Simulation summary

When CoSnBiSb (space group No. 6) is calculated with MACE-MPA-0 (machine-learned potential) (remark: without LO-TO splitting), the highest Γ-point phonon frequency is 211 cm⁻¹.
When AuCuSO (space group R3m) is calculated with PBEsol (remark: without LO-TO splitting), the highest Γ-point phonon frequency is 608 cm⁻¹.
When MgSc₂SnO₆ (space group No. 146) is calculated with PBEsol (remark: without LO-TO splitting), the highest Γ-point phonon frequency is 632 cm⁻¹.
When CaTaNO₂ (space group No. 123) is calculated with PBEsol (remark: without LO-TO splitting), the highest Γ-point phonon frequency is 661 cm⁻¹.
We ran PBEsol on SrCaO₂ (space group No. 164) (remark: without LO-TO splitting) and found that its highest Γ-point phonon frequency is 512 cm⁻¹.
We ran GAM on UNi₅ (space group No. 216) (+3% isotropic strain within the (001) plane) (remark: without LO-TO splitting) and found that its highest Γ-point phonon frequency is 359 cm⁻¹.
When NbAuMg (space group No. 194) is calculated with PET-MAD-S 1.6 (machine-learned potential) (remark: without LO-TO splitting), the highest Γ-point phonon frequency is 282 cm⁻¹.
When GaAl₂P₃ (space group No. 156) (uniaxial [0001] strain of +0.8%) is calculated with PBEsol (remark: without LO-TO splitting), the highest Γ-point phonon frequency is 436 cm⁻¹.
When MgNi2B2 (space group I4/mmm) is calculated with MACE-MPA-0 (machine-learned potential) (remark: without LO-TO splitting), the highest Γ-point phonon frequency is 585 cm⁻¹.
We ran EAM (force field) on Mg₂ZrAu (space group No. 139) (remark: doubtful: it relaxed to a cell whose proportions differ from the given one's by over 8%; without LO-TO splitting) and found that its highest Γ-point phonon frequency is 314 cm⁻¹.
We ran rVV10 on C₅H₈F₄N₂O (space group No. 15) (remark: without LO-TO splitting) and found that its highest Γ-point phonon frequency is 3038 cm⁻¹.
We ran PBEsol on Mn₅Pt (space group No. 189) (remark: without LO-TO splitting) and found that its highest Γ-point phonon frequency is 285 cm⁻¹.
We ran SevenNet-l3i5 (machine-learned potential) on YScCO (space group No. 186) (remark: without LO-TO splitting) and found that its highest Γ-point phonon frequency is 558 cm⁻¹.
We ran PET-OMat-S (machine-learned potential) on URh₂Si₂ (space group No. 129) (remark: without LO-TO splitting) and found that its highest Γ-point phonon frequency is 420 cm⁻¹.
We ran PBEsol on thortveitite-type In₂Si₂O₇ (uniaxial [001] strain of +2%) (remark: without LO-TO splitting) and found that its highest Γ-point phonon frequency is 1123 cm⁻¹. Measurements on unstrained In2Si2O7 (C2/m) find a highest zone-centre phonon of 1175 cm⁻¹ (infrared spectroscopy).
When Ti4RuAl5 (space group P4/mmm) is calculated with PET-OMat-S (machine-learned potential) (remark: without LO-TO splitting), the highest Γ-point phonon frequency is 328 cm⁻¹.
When SrNa₂SiTe₄ (space group No. 23) is calculated with PET-MAD-S 1.6 (machine-learned potential) (remark: without LO-TO splitting), the highest Γ-point phonon frequency is 347 cm⁻¹.
We ran SevenNet-l3i5 (machine-learned potential) on UReB3 (space group P63/mmc) (+3.6% biaxial strain in the (0001) plane) (remark: without LO-TO splitting) and found that its highest Γ-point phonon frequency is 768 cm⁻¹.
We ran SevenNet-l3i5 (machine-learned potential) on BaZn₂O₃ (space group No. 71) (remark: without LO-TO splitting) and found that its highest Γ-point phonon frequency is 487 cm⁻¹.
We ran PBEsol on InNiSb (space group No. 216) (remark: without LO-TO splitting) and found that its highest Γ-point phonon frequency is 163 cm⁻¹.
We ran PBEsol on CaYSe2 (space group P63/mmc) (remark: without LO-TO splitting) and found that its highest Γ-point phonon frequency is 207 cm⁻¹.
When HfSiO4 (space group Cmmm) is calculated with PBEsol (remark: without LO-TO splitting), the highest Γ-point phonon frequency is 847 cm⁻¹. In experiments on HfSiO4 (I41/amd), the highest zone-centre phonon is 1018 cm⁻¹ (Raman spectroscopy).
When Hf2GaAl3 (space group R-3m) is calculated with PET-MAD-S 1.6 (machine-learned potential) (remark: without LO-TO splitting), the highest Γ-point phonon frequency is 478 cm⁻¹.
When C₆H₄INO (space group No. 4) is calculated with rVV10 (remark: without LO-TO splitting), the highest Γ-point phonon frequency is 3143 cm⁻¹.